Simulation summary

Task: estimate the SevenNet-0 (machine-learned potential) result for Pb6OS5 (C2/m).
Answer: atomic volume 26 Å3/atom

Task: estimate the MACE-MPA-0 (machine-learned potential) result for MnCoNi6 (Pmm2).
Answer: atomic volume 11 Å3/atom

Q: What does PBE give for C11b NbSi2 (I4/mmm)?
A: The atomic volume is 15 Å3/atom.
When NbSi2 (P6222) is measured, the volume is 14.60 Å³/atom (diffraction).

Task: estimate the PET-OMat-S (machine-learned potential) result for ScTaSbP (P-6m2) (+2.4% uniaxial strain along [1-100]).
Answer: atomic volume 20 Å3/atom

Task: estimate the MACE-MPA-0 (machine-learned potential) result for Sr2MgReS6 (I4/m) (remark: doubtful: it relaxed to a cell whose proportions differ from the given one's by over 8%).
Answer: atomic volume 22 Å3/atom

Task: estimate the EAM (force field) result for L11 PtPd (-1% biaxial strain in the (0001) plane).
Answer: atomic volume 15 Å3/atom

Task: estimate the r2SCAN+rVV10 result for B2 PbTe.
Answer: atomic volume 31 Å3/atom
Experiment gives PbTe (Fm-3m) a volume of 33.60 Å³/atom (diffraction).

Task: estimate the LDA result for ordered Hf0.5Zr0.5C (P4/mmm) (-3% uniaxial strain along [100]).
Answer: atomic volume 12 Å3/atom

Task: estimate the SevenNet-l3i5 (machine-learned potential) result for In2GaSb3 (P-3m1).
Answer: atomic volume 28 Å3/atom

Task: estimate the LDA result for PbSnSeTe (P4/mmm).
Answer: atomic volume 29 Å3/atom

Task: estimate the PET-OMat-S (machine-learned potential) result for β-MoSi2 (P6222) (+3% biaxial strain in the (0001) plane).
Answer: atomic volume 14 Å3/atom
Measurements on unstrained MoSi2 (I4/mmm) find a volume of 13.42 Å³/atom (diffraction).

Q: What does PBEsol give for KBaHfNbO6 (F-43m)?
A: The atomic volume is 13 Å3/atom.